Calculated properties

HSE06 predicts that BaCaCl₈ (P2/m, monoclinic) has a calculated lowest direct bandgap of 3.85 eV. r2SCAN+rVV10 gives Bi₂Mg₂Te₅ (P-3m1, trigonal) a calculated lowest direct bandgap of 1.20 eV. HSE06 gives LiTiNiIn (F-43m, cubic) a calculated lowest direct bandgap of 1.29 eV. r2SCAN gives Mg₃SbN (Pm-3m, cubic) a calculated lowest direct bandgap of 1.36 eV. When Mg3SbN (Pm-3m) is measured, the smallest direct gap is 1.3 eV (film, 295 K, optical absorption onset).